First-principles data

[DFT-PBE] rutile germania (No. 136), point defect N_O, 1 in 16 (remark: doubtful): largest spin moment on one atom = 0.304 μB
[DFT (LDA)] L12 TiZn3 (No. 221), (111)-oriented surface, 11.1 Å film: density of states within about 0.2 eV of the Fermi level = 0.826 states/eV per atom
[MACE-MPA-0 (machine-learned potential)] ordered Hf0.5Zr0.5Se2 (No. 166), (11-20)-oriented surface, 10.0 Å film: surface energy = -0.08 J/m²
[DFT-r2SCAN] HfZrO4 (P21), (100) surface, 15.3 Å film: surface energy = 1.81 J/m²
[DFT-PBEsol] ordered Ge0.5Si0.5O2 (No. 65), point defect In_Ge, 1 in 4: substitution energy = 3.36 eV
[DFT-PBEsol] wurtzite aluminum nitride, (11-20)-oriented surface, 9.3 Å film: mean distance to the nearest neighbour = 1.844 Å, distance between the film's outermost nuclei = 7.776 Å, shortest distance between two atoms = 1.792 Å
[DFT-r2SCAN] Ge5SiAsP5, point defect S_P (site 2 of 5) in a sheet, 10% S (remark: doubtful): work function = 4.04 eV
[PBE+D3(BJ)] ordered HfS0.5Se0.75Te0.75 (No. 156), neutral point defect V_Hf (site 4 of 4), 36-atom cell: density of states within about 0.4 eV of the Fermi level = 0.179 states/eV per atom
[DFT-PBEsol] SrSnS3 (Pnma), In substituting for Sn, 25% In: lattice constant a = 8.023 Å, lattice constant b = 3.885 Å, lattice constant c = 14.22 Å, mean distance from the doped site to its 6 nearest neighbours = 2.625 Å, change in volume per atom = -0.099 %
[DFT-PBE] TaTiCN (No. 123): density of states within about 0.4 eV of the Fermi level = 0.365 states/eV per atom
[DFT-PBE] hexagonal close-packed osmium: lattice constant a = 2.753 Å, lattice constant c = 4.348 Å, density = 22.13 g/cm³, mean distance to the nearest neighbour = 2.693 Å, shortest distance between two atoms = 2.693 Å [measured: a = 2.735, c = 4.318 Å (hcp), density 22.5 g/cm³ (at STP)]
[DFT-PBEsol] K4IrO4 (I4/m), neutral Ir interstitial, 36-atom cell: largest shift of a host atom = 1.111 Å
[DFT-PBE] MoPt2-type VNi2, (001)-oriented surface, 11.3 Å film: density of states within about 0.2 eV of the Fermi level = 1.198 states/eV per atom
[SCAN] Hf4TaC5 (No. 87): density of states within about 0.4 eV of the Fermi level = 0.168 states/eV per atom
[DFT (LDA)] ordered CdI0.75Br0.75Cl0.5, 2D slab (remark: doubtful: the cell and its end members may not have kept one structure): energy of mixing from Cd2I3Cl and Cd2Br3Cl as such sheets = 1.006 meV/atom
[DFT-PBE] lanthanum yttrium oxide (No. 156), (11-20)-oriented surface, 5.7 Å film: electron affinity = 1.39 eV
[DFT-PBEsol] gallium antimonide, (110) surface slab, about 11 Å thick: calculated band gap = 0.41 eV
[r²SCAN+D3(BJ)-ATM] ordered Sn0.25Ge0.75S2 (No. 121): mean electronic relative permittivity = 5.583, long-wavelength refractive index (mean over directions) = 2.363
[DFT-r2SCAN] YAuGe (Cmc21), Hf substituting for Y, 1 in 8: substitution energy = 2.08 eV
[DFT (LDA)] Pb3C2Ge (No. 156) (remark: doubtful: it includes the strain energy of another functional's geometry): formation energy = 1.26 eV per atom
[DFT-PBE] nickel disilicide (No. 225), (111)-oriented surface, 9.3 Å film: work function = 4.50 eV [measured: NiSi2 (Fm-3m): work function 5.03 eV]
[DFT-PBEsol] ZnNiTe2 (No. 164), (10-10)-oriented surface, 3.7 Å film: density of states within about 0.2 eV of the Fermi level = 0.471 states/eV per atom
[DFT-PBE] B2 potassium iodide: volume = 41.0 Å³ per atom [measured: KI (Fm-3m): volume 44.09 Å³/atom (diffraction)]
[DFT-PBEsol] Cu2GaAlO4 (Pnnm): bulk modulus = 175 GPa